First-principles data

Q: What does PBE+D3(BJ) give for a phosphorus-for-selenium substitution in TaWS3Se in P3m1 (1 in 4)?
A: The lattice constant a is 3.261 Å, the lattice constant c is 12.07 Å, the mean distance from the doped site to its 3 nearest neighbours is 2.425 Å and the change in volume per atom is -0.782 %.

Task: estimate the PBEsol result for the (110) surface of Cs2SiF6 in Fm-3m (12.5 Å film).
Answer: surface energy 0.16 J/m2

Task: estimate the PBEsol result for Fe5Co4Ni in P4/mmm.
Answer: lowest optical phonon at the zone centre (negative if imaginary) 92.48 cm⁻¹

Q: What does optB86b-vdW give for a (100)-oriented film of manganese aluminum germanide (about 8 Å thick)?
A: The work function is 4.71 eV.

Q: What does SevenNet-l3i5 (machine-learned potential) give for ordered W0.5Mo0.5Te2 in Pmmn (remark: doubtful: it includes the strain energy of another functional's geometry)?
A: The formation energy is -0.20 eV/atom.

Q: What does PBE give for LiAg3 in Fm-3m?
A: The volume is 17.1 Å³/atom.

Task: estimate the r2SCAN result for a (11-20) film of InN (about 7 Å thick, with Sc for the outermost In).
Answer: electron affinity 2.17 eV

Q: What does optB88-vdW give for the (11-20) surface of NiFe in P-6m2 (6.2 Å film)?
A: The largest spin moment on one atom is 3.012 μB.

Q: What does optB88-vdW give for a (100)-oriented surface of TiPd2Ag in Pmmn (9.2 Å film) (remark: doubtful: it includes the strain energy of another functional's geometry)?
A: The surface energy is 1.58 J/m2.

Task: estimate the PBEsol result for an arsenic-for-tellurium substitution (next to 1 Bi and 2 Sb) in a sheet of ordered BiSbSe0.5Te2.5 (20% As).
Answer: work function 5.07 eV

Q: What does PET-OMat-S+D3(BJ) (machine-learned potential) give for BiSbSe3 in R3m?
A: The elastic constant C44 is 22.13 GPa and the Poisson's ratio (Hill average) is 0.288.

Q: What does optB88-vdW give for a neutral sulfur vacancy (site 1 of 2) in Pt3S2Se4 in P3m1 (36-atom cell)?
A: The density of states within about 0.4 eV of the Fermi level is 0.260 states/eV per atom.

Q: What does PET-OMAD-S (machine-learned potential) give for a neutral silicon vacancy (next to 1 Mo, 2 Nb, 9 Si and 2 Ti) in TiNb2MoSi8 in C222 (24-atom cell, from the pure elements)?
A: The formation energy is 1.92 eV.

Q: What does PBE give for ordered NiSi0.25Ge0.75 in Pm?
A: The volume is 13.4 Å³/atom.

Task: estimate the PBE result for a (0001)-oriented surface of ilmenite-type nickel(II) titanate (18.4 Å film).
Answer: magnetic moment 0.40 μB/atom

Q: What does LDA give for a 2D form of SnAsSe3 in R-3 (1 layer)?
A: The electron affinity is 4.71 eV.

Task: estimate the LDA result for a (100)-oriented surface of TiVO4 in I-4m2 (5.7 Å film).
Answer: work function 4.99 eV

Task: estimate the RPBE result for a neutral Ir-on-Mo antisite (next to 4 Cu and 8 Mo) in Mo6IrCu in P4/mmm (32-atom cell).
Answer: density of states within about 0.4 eV of the Fermi level 0.843 states/eV per atom

Q: What does r2SCAN give for ordered AlP0.25As0.75 in Amm2?
A: The lattice constant a is 3.981 Å, the lattice constant b is 7.959 Å and the lattice constant c is 11.25 Å.

Q: What does MACE-MPA-0 (machine-learned potential) give for Zr6FeTeS in P-6?
A: The bulk modulus is 122 GPa.

Q: What does PET-OMat-S (machine-learned potential) give for the (11-20) surface of InAl4Sb5 in R3m (4.5 Å film)?
A: The surface energy is 0.41 J/m2.

Q: What does SevenNet-0 (machine-learned potential) give for a (11-20)-oriented surface of LiBaBi in P-6m2 (9.7 Å film)?
A: The surface energy is 0.47 J/m2.

Q: What does PBE+D3(BJ) give for SbGaSe2Te in Pm?
A: The formation energy is -0.26 eV/atom.

Q: What does HSE06 give for a silicon-for-phosphorus substitution in lithium thiophosphate in Fmm2 (under -0.75% of biaxial strain in the (110) plane (on the ordered crystal's own axes), 1 in 4) (remark: doubtful)?
A: The net spin moment of the cell is 0.002 μB and the largest spin moment on one atom is 0.009 μB.

Task: estimate the PBE result for the (11-20) surface of NiAs-type AlAs in P63/mmc (3.7 Å film) (remark: doubtful: it includes the strain energy of another functional's geometry).
Answer: surface energy 0.18 J/m2

Q: What does revTPSS give for a 2D form of carbon?
A: The work function is 4.15 eV.

Q: What does PW91 give for a (110)-oriented surface of C49 hafnium disilicide (3.6 Å film) (remark: doubtful: it includes the strain energy of another functional's geometry)?
A: The surface energy is 1.97 J/m2.

Task: estimate the PBEsol result for ordered Mg0.5Zn0.5O in R3m.
Answer: lattice constant a 3.231 Å and lattice constant c 31.52 Å

Q: What does LDA give for monoclinic dicopper tin trisulfide?
A: The volume is 18.9 Å³/atom.
As measured, Cu2SnS3 (Cc) has a volume of 20.06 Å³/atom (293 K, diffraction).

Q: What does PBEsol give for a neutral Hf vacancy in HfTi3C2N2 in Pmm2 (32-atom cell)?
A: The mean outward shift of the defect site's first shell of neighbours is 0.048 Å and the largest shift of a host atom is 0.089 Å.

Q: What does r2SCAN+rVV10 give for a (11-20)-oriented surface of LiSbTe2 in P-3m1 (8.5 Å film)?
A: The electron affinity is 4.13 eV.

Q: What does PBEsol0 give for zinc-blende cadmium selenide in F-43m?
A: The calculated band gap is 2.02 eV.
As measured, it has a band gap of 1.7 eV (zincblende, 300 K).